Compound	Symmetry	System	Method	Remark	Result	lab value
rock salt SrTe	-	on the r2SCAN+rVV10 structure	HSE06 with spin-orbit coupling	-	computed least direct gap 3.00 eV	smallest direct gap 3.6 eV (optical spectroscopy)
AuCu3-type YPt3	-	-	r2SCAN+D3	-	volume 17 Å³/atom	volume 16.93 Å³/atom (diffraction)
thiospinel CuV2S4	-	-	DFT (PBEsol)	-	lattice constant a 9.657 Å	a = 9.804 Å (spinel)
Sr2YbNbO6	P21/c	-	PBE0	-	computed band gap 5.7 eV	-
CsB3O5	P212121	-	vdW-DF3-opt2	-	volume 13 Å³/atom	volume 13.49 Å³/atom (diffraction)
Ni2SiO4	Fd-3m	-	B3LYP	in its own antiferromagnetic order	net magnetic moment 0.0 μB/atom	-
B32 LiAl	-	-	PBE+D3	-	volume 15 Å³/atom	-
double perovskite Ca2AlTaO6	-	-	revPBE	-	volume 12 Å³/atom	-
B1 CaO	-	on the r2SCAN structure	B3LYP	-	computed least direct gap 6.08 eV	smallest direct gap 6.88 eV (NaCl type, single crystal, 2 K, direct gap at X point)
FeSi2	Cmce	-	r2SCAN0	-	lattice constant a 9.853 Å; lattice constant b 7.705 Å; lattice constant c 7.783 Å	a = 9.879, b = 7.801, c = 7.837 Å (polycrystal, 295 K, powder X-ray diffraction, on the paper's own axes)
B2 TiFe	-	-	vdW-DF3-opt2	-	formation energy -0.5 eV/atom	formation enthalpy -45 kJ/mol (298 K, solution calorimetry in liquid Al)
nantokite (CuCl)	-	-	vdW-DF3-opt2	-	lattice constant a 5.365 Å	a = 5.414 Å (neutron diffraction)
YAlO3	Pnma	-	DFT (PBE)	-	electronic permittivity 4.12	electronic permittivity 3.625 (orthorhombic distorted perovskite (Pbnm), single crystal, along b, 300 K, spectroscopic ellipsometry)
Co2B	I4/mcm	-	LAK	-	lattice constant a 5.012 Å; lattice constant c 4.305 Å	a = 5.014, c = 4.219 Å (Guinier powder XRD)
CsTmZnTe3	Cmcm	on the r2SCAN+rVV10 structure	r2SCAN0	4f levels left out	computed band gap 3.0 eV	-
L12 Ni3Si	-	-	r2SCAN+rVV10	-	cohesive energy 5.34 eV per atom	-
GdFeO3	Pnma	-	DFT (PBEsol)	-	isotropic shear modulus 72.0 GPa; isotropic Young's modulus 191 GPa; isotropic Poisson's ratio 0.324; elastic constant C11 271 GPa; elastic constant C12 151 GPa; elastic constant C13 139 GPa	-
orthorhombic GdMnO3	-	-	LAK	-	longitudinal speed of sound 5.95 km/s; transverse speed of sound 3.20 km/s; Debye temperature 462 K	Debye temperature 474 K (calorimetric, approximate, from low-temperature specific heat)
Te-I	-	-	DFT (PBE)	-	lattice constant a 4.510 Å; lattice constant c 5.958 Å	a = 4.45, c = 5.91 Å (hexagonal (trigonal symmetry))
CaCl2-type CaBr2	Pnnm	-	r2SCAN0	-	computed least direct gap 7.04 eV	-
BaSn2S5	Pccn	on the r2SCAN+rVV10 structure	r2SCAN with spin-orbit coupling	-	computed band gap 2.0 eV	BaSn2S5 (orthorhombic): band gap 2.35 eV (single crystal, approximate value)
monoclinic CePO4	-	-	r2SCAN+U	-	elastic constant C33 186 GPa; elastic constant C44 51.2 GPa; elastic constant C66 47.0 GPa	-
Tm2ZnS4	Pnma	on the r2SCAN structure	hybrid DFT (HSE06)	4f levels left out	computed band gap 3.4 eV	band gap 3.6 eV (olivine type)
cubic Hf3N4	I-43d	-	r2SCANh	-	lattice constant a 6.700 Å	a = 6.702 Å (powder)
Na2SO3	P-3	-	revTPSS	-	computed band gap 5.1 eV	-
dysprosium gallium garnet (Dy3Ga5O12)	-	-	r2SCAN0	-	lattice constant a 12.197 Å	a = 12.307 Å (garnet, 298 K)
orthorhombic LaRhO3	-	on the r2SCAN structure	mBJ	-	computed band gap 1.5 eV	band gap 1.35 eV
Na2CdGe2S6	Cc	-	rVV10	-	formation energy -0.7 eV/atom	-
HgIn2S4	Fd-3m	-	PBE+D3	-	volume 23 Å³/atom	volume 22.57 Å³/atom (diffraction)
corundum-type Mg4Ta2O9	-	-	r2SCANh	-	lattice constant a 5.145 Å; lattice constant c 13.995 Å	a = 5.163, c = 14.035 Å (single crystal, single-crystal X-ray diffraction)
alpha-Bi2O3	P21/c	on the r2SCAN structure	DD-r2SCANH with spin-orbit coupling	-	computed band gap 3.5 eV	band gap 2.8 eV (approximate)
Pt	Fm-3m	-	DFT (r2SCAN)	-	longitudinal speed of sound 3.99 km/s; transverse speed of sound 1.53 km/s; Debye temperature 209 K	longitudinal speed of sound 3.96 km/s (298 K), transverse speed of sound 1730 m/s (293 K), Debye temperature 225 K (average value)